Simulation summary

We ran RPBE on B2 RuGa (space group Pm-3m) and found that its electronic DOS in a window of about ±0.2 eV centered on the Fermi energy is 0.967 states/eV per atom, its mean Fermi velocity ⟨vF⟩ is 4.505 10⁵ m/s, its polarization-averaged intraband plasma energy is 7.184 eV and its directionally averaged resistivity–mean free path product is 5.906 10⁻¹⁶ Ω m².
When tetragonal TiIrNiAl (space group P4mm) is calculated with DFT-PBEsol, the electronic DOS in a window of about ±0.2 eV centered on the Fermi energy is 0.819 states/eV per atom, the mean Fermi velocity ⟨vF⟩ is 3.397 10⁵ m/s, the modulus of rigidity (Hill average) is 77.50 GPa, the Young's modulus (Voigt–Reuss–Hill average) is 206.5 GPa, the C11 is 302.8 GPa and the C12 is 137.9 GPa.
When B2 CaPd is calculated with DFT (LDA), the cell volume per atom is 20.0 A^3/atom.
When trigonal TiW3Al2C2 (space group P3m1) is calculated with SevenNet-l3i5 (machine-learned potential), the C44 is 61.50 GPa, the Poisson's ratio from the Hill-averaged bulk and shear moduli is 0.343, the polycrystalline longitudinal sound velocity is 5.046 km/s, the transverse sound velocity vt of the polycrystalline aggregate is 2.468 km/s and the θD from the mean sound velocity is 346.4 K.
When tetragonal ZrVN (space group P4/nmm) is calculated with DFT-PBEsol, the lowest zone-centre optic mode frequency (negative when imaginary) is 175.5 1/cm, the phonon resistivity ρph perpendicular to c at T = 300 K is 13.21 uOhm cm, the 300 K lattice-scattering resistivity along c is 17.66 uOhm cm, the electron-phonon coupling constant λ is 0.332 and the conduction-electron mean free path at 300 K is 8.986 nm.
When cubic BeTe (beryllium telluride) (space group F-43m) is calculated with DFT-PBEsol, the average lattice thermal conductivity at 300 K is 86.00 W/(m K) and the average lattice thermal conductivity of the isotopically pure crystal at 300 K is 177.7 W/(m K).
We ran PET-OMAD-S (machine-learned potential) on AlB2-type NbB2 (space group P6/mmm) and found that its bulk modulus K is 253 GPa.
When Ag2S (space group Pn-3m) is calculated with DFT-PBE, the calculated minimum vertical band gap is 1.531 eV. In the lab, Ag2S (P21/c) shows a band gap of 1.0 eV (diffuse reflectance spectroscopy).
We ran AM05 on tetragonal ZrSnS4 (space group I-4) and found that its calculated minimum vertical band gap is 1.404 eV.
We ran HSEsol on AlSb (space group F-43m) (at 8 GPa) and found that its calculated electronic band gap is 1.55 eV. In the lab, AlSb (sphalerite, F-43m) at ambient pressure shows a band gap of 1.6 eV (298 K).
When beta-cristobalite silica (space group I-42d) is calculated with rigid-ion Morse (force field) (remark: doubtful), the cell volume per atom is 17.0 A^3/atom. Experimentally, SiO2 (P3221) has a volume of 12.54 Å³/atom (diffraction).
We ran DFT (r2SCAN) on fcc Ir (space group Fm-3m) (+1.2% uniaxial strain along [001]) and found that its (ρλ)_ab is 3.802 10⁻¹⁶ Ω m², its ρλ product along [001] is 3.673 10⁻¹⁶ Ω m², its strain energy is 3.198 meV atom⁻¹ and its σ (uniaxial, tension positive) is 5.965 GPa.
We ran DFT (r2SCAN) on AlB2-type ZrB2 (space group P6/mmm) (at 7.5 GPa) and found that its electronic DOS in a window of about ±0.2 eV centered on the Fermi energy is 0.097 states/eV per atom.
When trigonal ordered Ge0.25Si0.75 (space group P3m1) (+1.6% (0001) biaxial strain, out-of-plane dimension fixed) is calculated with WC, the harmonic average of the effective mass of holes over crystal directions is 0.182 mₑ.
We ran optB88-vdW on tetragonal ordered ScSe0.5S0.5 (space group P4/mmm) (remark: doubtful: it includes the strain energy of another functional's geometry) and found that its ΔH_mix relative to ScS (Fm-3m) and ScSe (Fm-3m) is 32.64 meV atom⁻¹.
We ran WC on Ti2VCN2 (space group P3m1) (remark: doubtful: it includes the strain energy of another functional's geometry) and found that its enthalpy of formation is -1.58 eV/atom.
We ran DFT-PBEsol on trigonal PbNb2O6 (lead metaniobate) (space group P-31m) and found that its lowest zone-centre optic mode frequency (negative when imaginary) is -94.40 1/cm, its average ε∞ is 5.762, its direction-averaged n(0) is 2.401 and its optical birefringence (extraordinary minus ordinary) is -0.214. Experiment gives PbNb2O6 (changbaiite (trigonal), R3m) a refractive index of 2.476 (at 589 nm, in the basal plane).
When fluorite-type PtGa2 (space group Fm-3m) (biaxial ε∥ = +2%, (110) plane) is calculated with DFT (r2SCAN), the electronic DOS in a window of about ±0.2 eV centered on the Fermi energy is 0.359 states/eV per atom, the mean Fermi velocity ⟨vF⟩ is 10.94 10⁵ m/s, the polarization-averaged intraband plasma energy is 8.392 eV, the directionally averaged resistivity–mean free path product is 8.181 10⁻¹⁶ Ω m² and the average in-plane stress (σxx + σyy)/2 (tensile > 0) is 1.940 GPa.
When tetragonal Cd2MgS3 (space group I-4m2) is calculated with PET-MAD-S 1.6 (machine-learned potential), the average lattice thermal conductivity at 300 K is 9.093 W/(m K), the phonon thermal conductivity κph in the plane normal to c at 300 K is 10.06 W/(m K) and the average lattice thermal conductivity of the isotopically pure crystal at 300 K is 9.375 W/(m K).
We ran PET-OMAD-S (machine-learned potential) on cubic Ga4P3N (space group P-43m) and found that its modulus of rigidity (Hill average) is 55.71 GPa, its Young's modulus (Voigt–Reuss–Hill average) is 139.8 GPa, its Γ-point frequency of the computational cell's topmost phonon branch is 468.9 1/cm, its ΔH_mix relative to GaP (F-43m) and GaN (F-43m) is 132.5 meV atom⁻¹, its Poisson's ratio from the Hill-averaged bulk and shear moduli is 0.255 and its Vickers hardness HV from an empirical formula is 8.411 GPa.
We ran LAK on MgO (magnesium oxide) (uniaxial [001] strain of +1.6%) and found that its cell volume per atom is 9.4 A^3/atom. As measured, unstrained MgO (Fm-3m) has a volume of 9.34 Å³/atom (diffraction).
We ran DFT (r2SCAN) on AgAu (space group P3m1) and found that its enthalpy of formation is -0.04 eV/atom. When Ag0.5Au0.5 (alloy, Fm-3m) is measured, the formation enthalpy is -0.95 kcal/mol (solid solution).
We ran DFT-PBEsol on cubic YCdPb (space group F-43m) and found that its bulk modulus K is 51 GPa.
When rock-salt RbH (space group Fm-3m) is calculated with hybrid DFT (HSE06), the calculated minimum vertical band gap is 3.586 eV. Experimentally, it has an optical gap of 4.91 eV (at an unstated temperature, by optical transmission).